{"compound": "ZrHfN", "space_group": "Cmmm", "method": "DFT (r2SCAN)", "volume [Å³/atom]": 16}
{"compound": "ZnBa2N2", "space_group": "I4/mmm", "method": "DFT (r2SCAN)", "volume [Å³/atom]": 22, "lab value": "volume 22.51 Å³/atom (diffraction)"}
{"compound": "Al5AgS8", "space_group": "F-43m", "method": "DFT (r2SCAN)", "volume [Å³/atom]": 19}
{"compound": "MnMgGe", "space_group": "P4/nmm", "method": "DFT (r2SCAN)", "volume [Å³/atom]": 18, "lab value": "volume 17.14 Å³/atom (diffraction)"}
{"compound": "V3Ti", "space_group": "P4/nmm", "method": "DFT-PBEsol", "volume [Å³/atom]": 14}
{"compound": "HgNi2Y2", "space_group": "Cmmm", "method": "DFT (r2SCAN)", "volume [Å³/atom]": 20}
{"compound": "AlPtMn", "space_group": "P-62m", "method": "DFT (r2SCAN)", "volume [Å³/atom]": 15}
{"compound": "SrSb2O(BO3)2", "space_group": "P63/m", "method": "r2SCAN+rVV10", "volume [Å³/atom]": 13}
{"compound": "SnRhLiO4", "space_group": "Imma", "method": "hybrid DFT (HSE06)", "volume [Å³/atom]": 12}
{"compound": "Li3AlMo2O14As2", "space_group": "P-1", "method": "DFT (r2SCAN)", "volume [Å³/atom]": 11, "lab value": "volume 11.31 Å³/atom (298 K, diffraction)"}
{"compound": "stannite SnZnAg2S4", "method": "DFT (r2SCAN)", "volume [Å³/atom]": 23}
{"compound": "Zn2HgMgO4", "space_group": "I-42m", "method": "DFT (r2SCAN)", "volume [Å³/atom]": 13}
{"compound": "MnTc2Ge", "space_group": "Fm-3m", "method": "DFT (r2SCAN)", "volume [Å³/atom]": 13}
{"compound": "NbBiBa2O6", "space_group": "R-3", "method": "DFT (r2SCAN)", "volume [Å³/atom]": 16}
{"compound": "Ba3SeO6", "space_group": "C2/m", "method": "HSEsol", "volume [Å³/atom]": 15}
{"compound": "Sn2P2S6", "space_group": "R-3", "method": "r2SCAN+rVV10", "volume [Å³/atom]": 24, "lab value": "Sn2P2S6 (P21/c): volume 22.66 Å³/atom (diffraction)"}